Computed values

According to DFT (PBEsol), Sn₃Ge₂Pb [Imm2] has an atomic volume of 31.4 A^3/atom. According to DFT (PBE), chalcopyrite LiGaTe₂ has an atomic volume of 30.7 A^3/atom. According to DFT (r2SCAN), CuAu-ordered In₀.₅Ga₀.₅Sb [P-4m2] has an atomic volume of 32.0 A^3/atom. At the DFT (PBEsol) level, RhCoNi3 [Imm2] shows an atomic volume of 11.1 A^3/atom. At the DFT (PBE) level, Y₂Sc₃InN₆ [Pm] shows an atomic volume of 15.0 A^3/atom. At the DFT (r2SCAN) level, CsCaBr₃ [P6₃/mmc] shows an atomic volume of 38.0 A^3/atom. According to MACE-MPA-0 (machine-learned potential), Co2Si-type Ni₂Ge has an atomic volume of 11.9 A^3/atom. At the r2SCAN+D3(BJ) level, WMoS₂Se₂ [Pm] shows an atomic volume of 19.3 A^3/atom. According to DFT (PBEsol), Y₂AsBr₃ [P4/mmm] has an atomic volume of 29.6 A^3/atom. When K2AgVS4 (Fddd) is measured, the volume is 26.18 Å³/atom (diffraction). At the DFT (r2SCAN) level, K₂AgVS₄ [Fddd] shows an atomic volume of 26.3 A^3/atom. According to DFT (PBEsol), Pb₂HfTiO₆ [P4mm] has an atomic volume of 13.3 A^3/atom. According to MACE-MPA-0 (machine-learned potential), Cd₃Pr [Fm-3m] (remark: not the ground state) has an atomic volume of 24.6 A^3/atom. At the PBE+D3(BJ) level, Cs2Pb2Br3Cl3 [Fmmm] shows an atomic volume of 39.0 A^3/atom. According to DFT (LDA), AgNiIn [I4mm] has an atomic volume of 15.3 A^3/atom. According to MACE-MPA-0 (machine-learned potential), Sc₃AlGa₂N₆ [C2/m] has an atomic volume of 10.7 A^3/atom. When CaCl2 (Pnnm) is measured, the volume is 28.09 Å³/atom (diffraction). According to DFT (LDA), CaCl₂ [Fm-3m] has an atomic volume of 23.3 A^3/atom. According to DFT (PBE), ordered GaP₀.₇₅As₀.₂₅ [Pmm2] has an atomic volume of 21.5 A^3/atom. Measurements on Li2CO3 (C2/c) find a volume of 9.74 Å³/atom (diffraction). At the MACE-MPA-0 (machine-learned potential) level, Li₂CO₃ [C2/m] shows an atomic volume of 9.5 A^3/atom. According to PBE+D3(BJ), WSSe [P-3m1] has an atomic volume of 18.6 A^3/atom. At the DFT (PBE) level, Pd3Ni3Ge2Si [Pm] shows an atomic volume of 13.8 A^3/atom. At the MACE-MPA-0 (machine-learned potential) level, InTl₂GaSe₄ [P2/m] shows an atomic volume of 26.6 A^3/atom. At the PET-OMat-S (machine-learned potential) level, RuFe₂Ni [P4/mmm] shows an atomic volume of 12.4 A^3/atom. At the DFT (PBE) level, Hf5C2N3 [R-3m] shows an atomic volume of 12.1 A^3/atom. At the DFT (r2SCAN) level, ordered W₀.₇₅Mo₀.₂₅ [Cmmm] shows an atomic volume of 15.9 A^3/atom.